Computed values

| Compound | Symmetry | System | Method | Remark | Result | experimental value |
|---|---|---|---|---|---|---|
| SnMnPd2 | No. 225 | - | MS2 | - | spin moment at the Mn site 4.10 μB | ordered moment 4.2 μB (for Mn) |
| L12 Al3U | - | - | GGA-PBE | - | volume per atom 20 Å^3/atom | volume 19.23 Å³/atom (diffraction) |
| SrCu2O2 | I41/amd | on the r2SCAN structure | LC-ωPBE | - | calculated lowest direct bandgap 7.73 eV | band gap 3.3 eV (298 K) |
| UB4 | P4/mbm | - | PBE0 | - | formation energy per atom -0.7 eV atom⁻¹ | formation enthalpy -0.5093 eV/atom (298 K) |
| CsCl-type AgLa | No. 221 | - | MS2 | - | shear modulus (isotropic average) 16.0 GPa; polycrystalline Young's modulus E 43.8 GPa; ν (polycrystalline) 0.368; C11 66.6 GPa; C12 49.4 GPa; C13 49.4 GPa | C11 60.3 GPa (270 K, elastic constant measurement), C12 43.2 GPa (270 K, elastic constant measurement) |
| CaCu5-type Ni5La | - | - | LDA | - | volume per atom 13 Å^3/atom | volume 14.42 Å³/atom (diffraction) |
| A15 PbNb3 | No. 223 | - | B3LYP | - | lattice parameter a 5.397 angstrom | a = 5.333 Å (diffraction) |
| ReSi | P213 | - | r²SCAN | - | formation energy per atom -0.3 eV atom⁻¹ | formation enthalpy -52.7 kJ/mol (cubic, 298 K, uncertainty 20.9 kJ/mol) |
| Tl2O | R-3m | - | r²SCAN | - | lattice parameter a 3.539 angstrom; cell length c 39.529 angstrom | a = 3.516, c = 37.84 Å (anti-CdI2 polytype, rhombohedral) |
| wolframite-type WMgO4 | No. 13 | - | HSE | - | formation energy per atom -2.5 eV atom⁻¹ | formation enthalpy -1516 kJ/mol (298 K) |
| Li2MoO6Te | No. 14 | - | BLYP | - | calculated lowest direct bandgap 3.07 eV | - |
| YAG (Y3Al5O12) | Ia-3d | - | PBE0 | - | C33 334 GPa; C44 115 GPa; C66 115 GPa | C44 115 GPa (garnet, single crystal, 298 K) |
| CsCl-type CsAu | Pm-3m | - | GGA-PBEsol | - | lattice parameter a 4.161 angstrom | a = 4.262 Å (CsCl type) |
| tetragonal scheelite VBiO4 | - | - | r2SCAN+rVV10, corrected for spin-orbit coupling | - | formation energy per atom -2.1 eV atom⁻¹ | - |
| YAlO3 | Pnma | - | SCAN | - | shear modulus (isotropic average) 127 GPa; polycrystalline Young's modulus E 317 GPa; ν (polycrystalline) 0.251; C11 312 GPa; C12 139 GPa; C13 135 GPa | - |
| HgIn2Te4 | I-42m | - | PBE0 | - | bulk elastic modulus 26 GPa | bulk modulus 29.9 GPa (defect stannite, single crystal, ultrasonic pulse superposition) |
| zinc-blende InAs | F-43m | - | PBE0 | - | formation energy per atom -0.4 eV atom⁻¹ | formation enthalpy -60 kJ/mol (at 298 K, by tin solution calorimetry) |
| SbSeI | No. 62 | - | GGA-PBEsol | - | formation energy per atom -0.3 eV atom⁻¹ | formation enthalpy -22.3 kcal/mol (vapour pressure measurement) |
| CdYCsSe3 | No. 63 | - | optB86b-vdW | - | formation energy per atom -1.4 eV atom⁻¹ | - |
| mullite-type Mn2BiO5 | - | - | vdW-DF2 | - | C33 242 GPa; C44 68.4 GPa; C66 62.3 GPa | - |
| LiNb3O8 | P21/c | - | BLYP | of the electrons alone, at long wavelengths | index of refraction 2.32; birefringence Δn 0.138 | - |
| L21 SnNiCu2 | - | - | RPBE | - | lattice parameter a 6.143 angstrom | a = 5.984 Å (D0_3) |
| perovskite GaNdO3 | - | - | GGA-PBE | the highest polar mode's | long-wavelength transverse optical (TO) phonon frequency 546 1/cm | - |
| LuFe2O4 | R-3m | - | RPBE | - | volume per atom 13 Å^3/atom | volume 12.34 Å³/atom (diffraction) |
| vacancy-ordered double perovskite SnCs2I6 | - | - | HSE | - | calculated band-gap energy 1.2 eV | - |
| hexagonal Mn5Si3 | - | - | r²SCAN | - | volume per atom 13 Å^3/atom | volume 12.38 Å³/atom (diffraction) |
| Y3Sc2Al3O12 | Ia-3d | - | rev-vdW-DF2 | - | formation energy per atom -3.6 eV atom⁻¹ | - |
| NiCO3 | R-3c | - | rev-vdW-DF2 | - | lattice parameter a 4.610 angstrom; cell length c 14.612 angstrom | a = 4.609, c = 14.737 Å (gaspeite) |
| rock-salt EuSe | No. 225 | - | PBE0 | - | static dielectric constant 13 | static permittivity 9.4 |
| Cr2K3P3S12 | No. 14 | - | r²SCAN | - | formation energy per atom -0.9 eV atom⁻¹ | - |
| rock-salt NbC | No. 225 | - | LDA | - | shear modulus (isotropic average) 225 GPa; polycrystalline Young's modulus E 551 GPa; ν (polycrystalline) 0.226; C11 749 GPa; C12 128 GPa; C13 128 GPa | shear modulus 167 GPa (average shear modulus), Young's modulus 455 GPa (nanoindentation), Poisson's ratio 0.229, C11 620 GPa (rock salt, single crystal), C12 200 GPa (rock salt, single crystal) |
| In3CuK2Se6 | No. 15 | - | LDA | - | lattice parameter a 11.285 angstrom; cell length b 11.288 angstrom; cell length c 20.880 angstrom; β 98.07 deg | - |